First-principles data

SCAN predicts that half-Heusler TiNiGe (space group F-43m, No. 216) (+0.8% strain applied along the [111] axis) has a hole mass (harmonic mean over directions) of 0.807 m_e, an energy relative to the unstrained cell of 0.651 meV/atom and a uniaxial stress, positive in tension of 1.995 GPa. DFT (r2SCAN) predicts that Pb6S2SeTe3 (space group C2/m, No. 12) has a lattice constant a of 7.700 Å, a lattice constant b of 13.34 Å, a lattice constant c of 7.690 Å, a density of 7.891 g/cm³, a mean distance to the nearest neighbour of 3.079 Å and a β of the conventional cell of 109.5 °. HSEsol gives Pt3PdCo4 (space group P4mm, No. 99) (ferromagnetic configuration) a net moment of 1.22 μB per atom. DFT (r2SCAN) predicts that Mn3Co4Al (space group Cmmm) (Cmmm order with 33% unlike pairs) has a density of 7.768 g/cm³ and a mean distance to the nearest neighbour of 2.452 Å. r2SCAN+rVV10 predicts that Mn2N (space group P-31m) has a density of states within about 0.2 eV of the Fermi level of 0.384 states/eV per atom, a spin polarisation near the Fermi level of -6.14 % and a largest spin moment on one atom of 2.499 μB. Measurements on Mn2N (orthorhombic, Pbcn) find an ordered moment of 1.6 μB (for Mn, 120 K). hybrid DFT (HSE06) predicts that InScBrI3 (space group P1, No. 1) has a calculated smallest direct gap of 2.992 eV. r2SCAN+SOC predicts that YPo (space group P63/mmc, No. 194) (remark: doubtful) has a mean Fermi velocity of 3.927 10⁵ m/s. DFT (LDA) predicts that Ca2CoNi3 (space group C2/m, No. 12) (remark: doubtful: it includes the strain energy of another functional's geometry) has an energy of formation of -0.14 eV per atom. HSE06+D3(BJ) gives C10H4Bi2S2 (space group P21/c, No. 14) (remark: doubtful: the cell isn't fully relaxed) a volume of 13.6 Å³ per atom. DFT (PBEsol) gives Ni2PdIn2 (space group P3m1, No. 156) an elastic constant C33 of 248.5 GPa, an elastic constant C44 of 37.30 GPa, a Poisson's ratio (Hill average) of 0.353, a longitudinal speed of sound in a polycrystal of 4.454 km/s, a transverse speed of sound in a polycrystal of 2.121 km/s and an elastic Debye temperature of 281.1 K. DFT (r2SCAN) predicts that La2CoPt3Ge4 (space group P-4m2) (spins ferromagnetic) has a density of states within about 0.4 eV of the Fermi level of 0.462 states/eV per atom, a spin polarisation near the Fermi level of 0.29 % and a largest spin moment on one atom of 1.388 μB. DFT (r2SCAN) predicts that Ti2Mo5Co (space group Pmmm) (+1% uniaxial strain along [100]) has a density of states within about 0.2 eV of the Fermi level of 0.700 states/eV per atom, a spin polarisation near the Fermi level of 16.49 %, a largest spin moment on one atom of 1.537 μB, an energy relative to the unstrained cell of 1.228 meV/atom and a uniaxial stress, positive in tension of 2.666 GPa. DFT (LDA) gives CuHg2AlTe4 (space group Pmn21) (-3% uniaxial strain along [100]) a volume of 29.3 Å³ per atom. DFT (r2SCAN) predicts that MnSn2TaO8 (space group Imm2, No. 44) has a volume of 11.6 Å³ per atom. CHGNet 0.3.0 (machine-learned potential) gives Zr2Si (space group I4/mcm, No. 140) (+2.4% strain applied along the [110] axis) a volume of 19.7 Å³ per atom. Measurements on unstrained Zr2Si (I4/mcm) find a volume of 19.29 Å³/atom (diffraction). DFT (LDA) predicts that C6H9GaF3NO (space group P21/c, No. 14) (remark: doubtful: it includes the strain energy of another functional's geometry) has an energy of formation of -0.78 eV per atom.